rVV10 run on Hf₅S₄Se₄Te₂ (Cm), bismuth substituting for selenium (site 3 of 4), 1 in every 8 substituted finished: ΔE_sub = 2.66 eV
r2SCAN run on ScPtAgIn (F4̄3m), (110) slab, 11.6 Å thin film (remark: doubtful) finished: density of states within about 0.2 eV of the Fermi energy = 0.491 states/eV per atom
HSE06 run on MgTl2Cl4 (C2/m) finished: unit-cell edge length a = 13.24 Å, cell length b = 3.877 Å, lattice parameter c = 8.374 Å, D_calc = 4.850 g cm⁻³, ⟨d_NN⟩ = 2.685 Å, lattice parameter β (conventional cell) = 113.7 °
LDA run on InSe₂, neutral selenium on the indium site in a sheet, In-rich limit, 24-atom supercell (remark: doubtful: it includes the strain energy of another functional's geometry) finished: formation energy E_f = 2.64 eV
GAM run on ScPO₄ (Cmcm) finished: formation energy per atom = -2.63 eV atom⁻¹
SevenNet-0 (machine-learned potential) run on LaPrAg₂O₅ (Cm) finished: Debye temperature Θ_D from the average sound velocity = 283.8 K
MS2 run on ScCu₂Ag₃ (Imm2) (remark: doubtful: it includes the strain energy of another functional's geometry) finished: formation energy per atom = -0.11 eV atom⁻¹
PBEsol run on Ca₂ScBiO₆ (P2₁/c), (010) slab, 11.5 Å thin film finished: conduction band minimum below the vacuum level = 4.82 eV
r2SCAN run on PbSe (P6₃/mmc), (101̄0) slab, 14.6 Å thin film finished: calculated VBM–CBM gap = 0.55 eV [expt.: bulk PbSe (Fm-3m): band gap 0.26 eV (295 K, optical absorption edge)]
HSE12s run on ScCuGe (P31m) finished: density of states within about 0.4 eV of the Fermi energy = 0.122 states/eV per atom
HSE06 run on CdO (P6₃/mmc), (0001) slab, 4.7 Å thin film finished: specific surface energy = 0.49 J/m2 [expt.: CdO (Fm-3m): mean surface energy 0.5 J/m² (rough surface enthalpy from heat of dissolution of powder, heat of solution calorimetry)]
HSE06 run on In₂Ga₂P₃As (Pm), neutral arsenic on the phosphorus site (site 2 of 6), simulation box of 32 atoms finished: calculated largest spacing between adjacent energy levels near the Fermi level = 1.236 eV, calculated ε(lowest unoccupied) − ε(highest occupied) = 1.236 eV